Simulation summary

| Formula | Space group | Case | Theory | Remark | Result | experiment |
|---|---|---|---|---|---|---|
| Hf2TaNbGe2 | Immm | - | HSE | - | mean density of states in a window of roughly ±0.2 eV centred on E_F 0.325 states/eV per atom; G_VRH 76.85 GPa; Young's modulus (Voigt–Reuss–Hill average) 199.7 GPa; Poisson's ratio from the Hill-averaged bulk and shear moduli 0.299; longitudinal wave velocity of the polycrystalline aggregate 4.772 km/s; S-wave velocity of the polycrystalline material 2.554 km/s | - |
| ScHfSnN | P-3m1 | - | GGA-PBEsol | - | mean density of states in a window of roughly ±0.2 eV centred on E_F 0.314 states/eV per atom; G_VRH 87.35 GPa; Young's modulus (Voigt–Reuss–Hill average) 216.8 GPa; elastic constant C11 254.7 GPa; elastic constant C12 81.30 GPa; elastic constant C13 81.67 GPa | - |
| D03 Fe3Ge | - | (110) in-plane biaxial strain of +3% | r2SCAN+SOC | - | mean density of states in a window of roughly ±0.2 eV centred on E_F 0.686 states/eV per atom; highest spin moment of any atom 2.715 μ_B; max. abs. orbital moment on a single atom 0.067 μ_B | unstrained Fe3Ge (Pm-3m): ordered moment = 2.2 μB (for Fe, by magnetisation measurements) |
| Ti3Ni2Ag3 | P-62m | - | LDA | - | mean density of states in a window of roughly ±0.2 eV centred on E_F 0.909 states/eV per atom | - |
| YScCu4 | C2/m | - | HSE | - | mean density of states in a window of roughly ±0.2 eV centred on E_F 0.335 states/eV per atom | - |
| LaIr2B2C | I4/mmm | - | r²SCAN | - | mean density of states in a window of roughly ±0.2 eV centred on E_F 0.378 states/eV per atom; directionally averaged bare plasma frequency 4.792 eV; free-carrier plasma energy in the ab plane 5.257 eV; free-carrier plasma energy in the c direction 3.690 eV; direction-averaged resistivity scaling figure of merit (ρ_0λ) 12.69 10⁻¹⁶ Ω m²; ρ_0λ within the basal plane 11.14 10⁻¹⁶ Ω m² | - |
| Ba3MgAg2 | P4/mmm | in the Ca3MgAg2 lattice | r²SCAN | - | mean density of states in a window of roughly ±0.2 eV centred on E_F 0.908 states/eV per atom; directionally averaged bare plasma frequency 4.508 eV; free-carrier plasma energy in the ab plane 4.416 eV; free-carrier plasma energy in the c direction 4.686 eV; direction-averaged resistivity scaling figure of merit (ρ_0λ) 12.13 10⁻¹⁶ Ω m²; ρ_0λ within the basal plane 12.18 10⁻¹⁶ Ω m² | - |
| MgNbPt2 | P4/mmm | - | LDA | - | mean density of states in a window of roughly ±0.2 eV centred on E_F 0.376 states/eV per atom; mean Fermi velocity ⟨v_F⟩ 6.129 10⁵ m/s | - |
| PtNi5 | P-6m2 | - | PBEsol+SOC | - | mean density of states in a window of roughly ±0.2 eV centred on E_F 2.018 states/eV per atom; highest spin moment of any atom 0.690 μ_B; max. abs. orbital moment on a single atom 0.064 μ_B | - |
| MoW3 | P2/m | - | r2SCAN+D3(BJ)-ATM | - | mean density of states in a window of roughly ±0.2 eV centred on E_F 0.427 states/eV per atom; mean Fermi velocity ⟨v_F⟩ 7.982 10⁵ m/s; directionally averaged bare plasma frequency 7.662 eV; direction-averaged resistivity scaling figure of merit (ρ_0λ) 8.060 10⁻¹⁶ Ω m² | - |
| AuGeAs2 | C2/m | - | TM | - | mean density of states in a window of roughly ±0.2 eV centred on E_F 0.334 states/eV per atom; mean Fermi velocity ⟨v_F⟩ 9.108 10⁵ m/s | - |
| Ti4CN2 | I-4m2 | - | SOGGA | - | mean density of states in a window of roughly ±0.2 eV centred on E_F 0.648 states/eV per atom | - |
| VTaC2 | R-3m | - | rev-vdW-DF2 | - | mean density of states in a window of roughly ±0.2 eV centred on E_F 0.411 states/eV per atom; mean Fermi velocity ⟨v_F⟩ 4.852 10⁵ m/s | - |
| VMo2CrO6 | R3 | external pressure of 2 GPa | HSE12s | - | mean density of states in a window of roughly ±0.2 eV centred on E_F 0.332 states/eV per atom | - |
| Y4ZnAl | P4/mmm | - | r²SCAN | - | mean density of states in a window of roughly ±0.2 eV centred on E_F 1.020 states/eV per atom; directionally averaged bare plasma frequency 2.658 eV; free-carrier plasma energy in the ab plane 2.749 eV; free-carrier plasma energy in the c direction 2.465 eV; direction-averaged resistivity scaling figure of merit (ρ_0λ) 20.48 10⁻¹⁶ Ω m²; ρ_0λ within the basal plane 19.93 10⁻¹⁶ Ω m² | - |
| CaLiSn | I4/mmm | in the CaLiBi lattice | OFR2 | doubtful | mean density of states in a window of roughly ±0.2 eV centred on E_F 0.688 states/eV per atom | - |